Crystal; Space group; System; Method; Remark; Result; measured
LaCoNiP2; I-4m2; +1% (001) biaxial strain; LDA; -; magnetic moment 0.12 μB/atom; -
chalcopyrite ZnSiAs2; I-42d; at 2 gigapascals; r²SCAN; -; calculated band gap 1.38 eV; ZnSiAs2 (chalcopyrite, I-42d) at ambient pressure: band gap 1.7 eV (300 K, direct)
PbSb2Te4; R-3m; -; r²SCAN+rVV10; -; volume 33.2 Å³/atom; -
Co4Hf3V; Im-3m; -; r²SCAN; -; "density 11.41 g/cm³; mean distance to the nearest neighbour 2.689 Å; lattice constant a 6.209 Å; mean distance from V to its 8 nearest neighbours 2.689 Å; mean distance from Hf to its 8 nearest neighbours 2.689 Å"; -
WAl; P63/mmc; -; HSE; -; volume 15.4 Å³/atom; -
In4GaAs3Sb2; R3m; +0.5% (11-20) biaxial strain; GGA-PBEsol; -; lowest optical phonon at the zone centre (negative if imaginary) 25.92 cm⁻¹; -
Y3InN; Pm-3m; +0.75% (001) biaxial strain; AM05; -; "density of states within about 0.2 eV of the Fermi level 0.386 states/eV per atom; energy relative to the unstrained cell 1.582 meV/atom; mean in-plane stress, positive in tension 1.506 GPa"; -
tetragonal AgGaS2; -; under uniaxial strain of +1.5% in the [001] direction; WC; -; "energy relative to the unstrained cell 0.457 meV/atom; uniaxial stress, positive in tension 0.494 GPa"; -
Sc4Se3SCl4; Fmm2; -2% (001) biaxial strain; HSE06+D3(BJ); -; "calculated smallest direct gap 2.161 eV; energy relative to the unstrained cell 8.721 meV/atom; mean in-plane stress, positive in tension -3.097 GPa"; -
CaLi2InS4; I-42m; -; GGA-PBEsol; without LO-TO splitting; highest zone-center phonon 424 cm-1; -
matlockite-type SrFBr; P4/nmm; -; GGA-PBEsol; -; volume 21.3 Å³/atom; -
LaMnSi2; Cmcm; -; r²SCAN; -; volume 19.7 Å³/atom; volume 18.86 Å³/atom (293 K, diffraction)
Au4Al; I4/m; -; HSE; -; calculated band gap 0.00 eV; Au4Al (cubic): band gap 0 eV (metallic, no gap)
Ca3Se2Te; P-3m1; -; GGA-PBEsol; -; "lowest optical phonon at the zone centre (negative if imaginary) 82.75 cm⁻¹; mean electronic relative permittivity 6.284; mean lattice thermal conductivity at 300 K 6.268 W/(m K); lattice thermal conductivity across the c axis at 300 K 6.198 W/(m K); lattice thermal conductivity along the c axis at 300 K 6.407 W/(m K); mean lattice thermal conductivity at 300 K with a single isotope of each element 6.532 W/(m K)"; -
PdPtH6; R-3; -; GGA-PBEsol; -; bulk modulus 38 GPa; -
Ga2AlN3; I-4m2; -2.25% (110) biaxial strain; SevenNet-0 (machine-learned potential); -; "energy relative to the unstrained cell 8.600 meV/atom; mean in-plane stress, positive in tension -5.518 GPa"; -
Ti2WAl9; Fmmm; -; GGA-PBEsol; -; "lowest optical phonon at the zone centre (negative if imaginary) 113.1 cm⁻¹; electron-phonon coupling constant λ 0.137; electrons' mean free path at 300 K 13.32 nm"; -
SBr; Aea2; at 2 gigapascals; r²SCAN+D3(BJ); without LO-TO splitting; highest zone-center phonon 566 cm-1; -
InAlSe3; Cc; -; GGA-PBEsol; doubtful; "mean electronic relative permittivity 7.570; long-wavelength refractive index (mean over directions) 2.751"; -
HfMoGa; I4mm; -; HSE; without LO-TO splitting; highest zone-center phonon 205 cm-1; -
OsGaTl; I4mm; -; WC; -; "density of states within about 0.2 eV of the Fermi level 0.239 states/eV per atom; mean Fermi velocity 4.835 10⁵ m/s"; -
Bi2Te2O7; C2/m; +2% uniaxial deformation along [100], cell otherwise fixed; HSE; -; calculated smallest direct gap 4.195 eV; -
InGaOSe2; Cc; -; GGA-PBEsol; doubtful; hole mass (harmonic mean over directions) 1.030 m_e; -
SnSi7; Cm; -0.8% (001) biaxial strain; B3PW91; -; calculated smallest direct gap 1.582 eV; -
VMo2; I4/mmm; -; LDA; -; volume 14.1 Å³/atom; -
K3OBr; Pm-3m; -; WC; -; volume 27.7 Å³/atom; -
Ni3As2O8; P-1; -; r²SCAN; -; largest spin moment on one atom 1.690 μB; -
MoSnS4; I-4; -; r²SCAN+rVV10; -; calculated smallest direct gap 0.252 eV; -
V2CSn; R-3m; -; LDA; -; volume 13.0 Å³/atom; -
cubic SiAs2; -; -; PET-OMAD-S (machine-learned potential); -; "shear modulus (Hill average) 52.90 GPa; Young's modulus (Hill average) 131.6 GPa; elastic constant C11 146.7 GPa; elastic constant C12 55.24 GPa; elastic constant C44 58.29 GPa; Poisson's ratio (Hill average) 0.244"; -
L12 TiIr3; Pm-3m; +1% (111) biaxial strain; MACE-MPA-0 (machine-learned potential); without LO-TO splitting; highest zone-center phonon 183 cm-1; -
HfTiGe4; Amm2; -; PET-OMat-S (machine-learned potential); -; "shear modulus (Hill average) 60.62 GPa; Young's modulus (Hill average) 152.4 GPa; Poisson's ratio (Hill average) 0.257; longitudinal speed of sound in a polycrystal 4.731 km/s; transverse speed of sound in a polycrystal 2.706 km/s; elastic Debye temperature 346.2 K"; -